Compound, Symmetry, Case, Theory, Remark, Result, measured
Pt3AgNi4, P2/m, -, r2SCAN, -, "near-Fermi-level density of states (DOS, window half-width ≈ 0.2 eV) 0.625 states/eV per atom; spin polarization P close to the Fermi level -44.45 %; maximum local spin moment 0.916 Bohr magnetons", -
Ba3Mg3In2Ga, P-62m, -, AM05, -, "near-Fermi-level density of states (DOS, window half-width ≈ 0.2 eV) 0.930 states/eV per atom", -
Ba2PtNiS6, Fm-3m, -, SCAN, -, "near-Fermi-level density of states (DOS, window half-width ≈ 0.2 eV) 0.986 states/eV per atom", -
Ni2Au2In5Bi, P3m1, -, HSE12s+SOC, doubtful, "near-Fermi-level density of states (DOS, window half-width ≈ 0.2 eV) 0.393 states/eV per atom", -
W4CuAgGa2, Pm, +3% biaxial strain in the (001) plane, optPBE-vdW, -, "near-Fermi-level density of states (DOS, window half-width ≈ 0.2 eV) 0.426 states/eV per atom", -
Sr6IrO, P-31m, +0.8% uniaxial strain along [0001], HISS, -, "near-Fermi-level density of states (DOS, window half-width ≈ 0.2 eV) 0.567 states/eV per atom; E_strained − E_unstrained 0.537 meV/atom; stress along the uniaxial loading direction (positive for tension) 0.492 GPa", -
Re8Ge, I4/mmm, -, PBEsol, -, "near-Fermi-level density of states (DOS, window half-width ≈ 0.2 eV) 0.722 states/eV per atom; polycrystalline shear modulus in the Voigt-Reuss-Hill approximation 111.6 GPa; aggregate Young's modulus Y (VRH) 299.3 GPa; c11 410.2 GPa; c12 299.1 GPa; c13 235.7 GPa", -
FeNi, Pm-3m, on the lattice of FePd, PBEsol, -, "near-Fermi-level density of states (DOS, window half-width ≈ 0.2 eV) 1.822 states/eV per atom; mean Fermi velocity ⟨v_F⟩ 2.437 10⁵ m/s; spin polarization P close to the Fermi level -80.46 %; maximum local spin moment 2.987 Bohr magnetons", "unstrained FeNi (alloy, Fm-3m): ordered moment 2.6 μB (for Fe, neutron diffuse scattering)"
ZnPbO3, R32, -, rMS-RPBEl, -, "near-Fermi-level density of states (DOS, window half-width ≈ 0.2 eV) 0.249 states/eV per atom", -
Mn2FePtPd2, P4mm, +3% uniaxial strain along [110], r2SCAN, not the ground state, "near-Fermi-level density of states (DOS, window half-width ≈ 0.2 eV) 0.478 states/eV per atom; spin polarization P close to the Fermi level -53.03 %; maximum local spin moment 4.154 Bohr magnetons; E_strained − E_unstrained 4.127 meV/atom; stress along the uniaxial loading direction (positive for tension) 2.456 GPa", -
TiTe3, P4/mmm, +2% biaxial strain in the (110) plane, vdW-DF2, -, "near-Fermi-level density of states (DOS, window half-width ≈ 0.2 eV) 0.768 states/eV per atom; mean Fermi velocity ⟨v_F⟩ 5.184 10⁵ m/s; spin polarization P close to the Fermi level 61.20 %; maximum local spin moment 1.959 Bohr magnetons", -
Ta5Cr4, I4/mmm, -, r2SCAN, -, "near-Fermi-level density of states (DOS, window half-width ≈ 0.2 eV) 0.809 states/eV per atom", -
IrB, Cmcm, -, HSEsol, -, "near-Fermi-level density of states (DOS, window half-width ≈ 0.2 eV) 0.073 states/eV per atom", -
Mg3Pd4Al2, P-3m1, -, r2SCAN-L, -, "near-Fermi-level density of states (DOS, window half-width ≈ 0.2 eV) 0.360 states/eV per atom", -
CaIrGaSn, Cmc2_1, -, PBEsol, -, "near-Fermi-level density of states (DOS, window half-width ≈ 0.2 eV) 0.476 states/eV per atom; polycrystalline shear modulus in the Voigt-Reuss-Hill approximation 39.64 GPa; aggregate Young's modulus Y (VRH) 102.2 GPa; VRH Poisson's ratio 0.288; polycrystalline longitudinal sound velocity 3.923 km/s; isotropic aggregate V_S 2.139 km/s", -
NpAsTe, P4/nmm, +3% uniaxial strain along [001], r2SCAN, -, "near-Fermi-level density of states (DOS, window half-width ≈ 0.2 eV) 1.373 states/eV per atom; spin polarization P close to the Fermi level 89.78 %; maximum local spin moment 3.631 Bohr magnetons", -
WNb2S2Te4, P3m1, -, r2SCAN, -, "near-Fermi-level density of states (DOS, window half-width ≈ 0.2 eV) 0.872 states/eV per atom", -
ZrRh4Au4, I4/mmm, -, PBEsol, -, "near-Fermi-level density of states (DOS, window half-width ≈ 0.2 eV) 1.016 states/eV per atom", -
Y2BiO2, I4/mmm, at 2.5 GPa, LDA, -, "near-Fermi-level density of states (DOS, window half-width ≈ 0.2 eV) 0.117 states/eV per atom", -
Ag2CuInS4, I-42m, -0.8% biaxial strain in the (001) plane, r2SCAN-L, "doubtful: the average over energy may be far from the value at the Fermi level itself, and can even change the other way", "near-Fermi-level density of states (DOS, window half-width ≈ 0.2 eV) 0.723 states/eV per atom", -
MgLaNi2Ga2, P-3m1, +1.6% biaxial strain in the (0001) plane, vdW-DF-C09, -, "near-Fermi-level density of states (DOS, window half-width ≈ 0.2 eV) 0.635 states/eV per atom; E_strained − E_unstrained 5.805 meV/atom; mean in-plane stress σ_∥ (positive = tensile) 3.241 GPa", -
ZrRuIr2, P4/mmm, -, optB88-vdW, -, "near-Fermi-level density of states (DOS, window half-width ≈ 0.2 eV) 1.082 states/eV per atom; mean Fermi velocity ⟨v_F⟩ 4.212 10⁵ m/s; polycrystalline shear modulus in the Voigt-Reuss-Hill approximation 122.2 GPa; aggregate Young's modulus Y (VRH) 317.5 GPa; c11 355.1 GPa; c12 219.7 GPa", -
VRuCoNi, Pmmm, on the lattice of VRuCoPt, r2SCAN, doubtful, "near-Fermi-level density of states (DOS, window half-width ≈ 0.2 eV) 0.616 states/eV per atom; mean Fermi velocity ⟨v_F⟩ 3.551 10⁵ m/s; spin polarization P close to the Fermi level -49.51 %; polycrystalline shear modulus in the Voigt-Reuss-Hill approximation 92.34 GPa; aggregate Young's modulus Y (VRH) 228.9 GPa; maximum local spin moment 1.832 Bohr magnetons", -
monoclinic CoGe, C2/m, -, LDA, -, "near-Fermi-level density of states (DOS, window half-width ≈ 0.2 eV) 0.561 states/eV per atom", -